C16H6S6 (C2/c), at 1.5 GPa; HSE06+D3(BJ); calculated energy band gap: 1.96 eV
monoclinic Au5Si (C2/m); OFR2; calculated energy band gap: 0.00 eV
rhombohedral CH6BF4N3 (R3m), at 2 GPa; DFT (LDA); calculated energy band gap: 5.53 eV; vs experiment: CH6BF4N3 (R3m) at ambient pressure: optical gap 6.42 eV (UV transmission cut-off edge)
tetragonal GaAlCa2N2 (P4mm), in the unit cell of Ca2InGaN2; hybrid DFT (HSE06); calculated energy band gap: 0.00 eV
hexagonal ZnCdSSe (P63mc), under biaxial strain of +2% in the (10-10) plane, other dimensions fixed; DFT (r2SCAN); calculated energy band gap: 1.46 eV; vs experiment: Cd0.5Zn0.5S0.5Se0.5 (wurtzite, P63mc): band gap 2.43 eV (film, 300 K, optical transmission)
SrGe3Te4 (Pm), on the lattice of BaGe3Te4; GW (G₀W₀@r2SCAN); calculated energy band gap: 0.96 eV
rhombohedral AlLaBi2O6 (R3); DFT (r2SCAN); calculated energy band gap: 3.22 eV
Cs2RbFeF6 (I4/m), spins ferromagnetic; hybrid DFT (HSE06); calculated energy band gap: 5.13 eV
Zr2S3 (C2/m), -0.75% uniaxial strain along [100]; GFN1-xTB (tight binding); calculated energy band gap: 0.00 eV
rhombohedral tristrontium dibismuthide (R-3c); PBEsol+SOC; calculated energy band gap: 0.27 eV
NbMoTe4 (Amm2), +1.6% uniaxial strain along [100]; hybrid DFT (HSE06); calculated energy band gap: 0.00 eV
triclinic C16H16N2Se4 (P-1); HSE06+D3(BJ); calculated energy band gap: 1.94 eV
monoclinic C5H4N2O2 (P21/m), at 2 GPa; HISS; calculated energy band gap: 4.82 eV
monoclinic PtNbSe3Te (Cm); HSE06+D3(BJ); calculated energy band gap: 0.00 eV
monoclinic VSCl (C2/m), uniaxially strained by -0.8% along [010]; r2SCAN-L; calculated energy band gap: 0.00 eV
Mg2Si2SbPAs2 (C2), on the lattice of Cd2Si2SbPAs2; hybrid DFT (HSE06); calculated energy band gap: 1.68 eV
rhombohedral Al3In4P6As (R3m); DFT (r2SCAN); calculated energy band gap: 1.48 eV
cubic calcium manganite (Pm-3m); hybrid DFT (HSE06) (remark: not the ground state); calculated energy band gap: 0.81 eV; vs experiment: CaMnO3 (Pnma): optical gap 1.55 eV (at room temperature, from the onset of optical conductivity)
tetragonal Ni4HfS4 (I-42m); DFT (LDA); calculated energy band gap: 0.00 eV
orthorhombic Zn3SnS2Se2 (Cmm2); DFT (LDA); calculated energy band gap: 0.26 eV
tetragonal WLiAgO4 (I-4), in the unit cell of NaLiWO4; hybrid DFT (HSE06); calculated energy band gap: 4.27 eV
cesium sodium scandium chloride double perovskite, under biaxial strain of +2% in the (001) plane, other dimensions fixed; DFT (r2SCAN); calculated energy band gap: 4.36 eV
rhombohedral CsDySe2 (R-3m), in the unit cell of DyTlSe2; DFT-PBEsol; calculated energy band gap: 0.00 eV
In2Ga3P5 (Cm), -2.4% uniaxial strain along [010]; DFT (r2SCAN); calculated energy band gap: 1.52 eV; vs experiment: Ga0.6In0.4P (alloy, F-43m): optical gap 1.85 eV (continuous film 3-3.5 nm thick on GaP(111), ion-implanted and annealed, light absorption edge extrapolation)
orthorhombic CdAu2SiS4 (Pmn21); hybrid DFT (HSE06); calculated energy band gap: 2.36 eV
Zr2TiTaS8 (P-3m1), on the lattice of Zr2TiVS8; HSE06+D3(BJ); calculated energy band gap: 0.00 eV
monoclinic Al3GaP2Sb2 (Cm), +1% (001) biaxial strain; WC; calculated energy band gap: 0.33 eV
C12H12N2Te2 (P-1); r2SCAN+rVV10 (remark: doubtful: the cell may not be fully relaxed); calculated energy band gap: 1.53 eV
tetragonal Pt9FeV2 (P4/mmm); hybrid DFT (HSE06); calculated energy band gap: 0.00 eV
LaBiO4 (C2/c), +0.5% uniaxial strain along [010]; hybrid DFT (HSE06); calculated energy band gap: 2.64 eV
tetragonal Sm4SbSe3 (I4/mmm); HISS; calculated energy band gap: 0.00 eV
Sc3Ga2N5 (I-4m2), -3.6% biaxial strain in the (001) plane; DD-r2SCANH; calculated energy band gap: 3.12 eV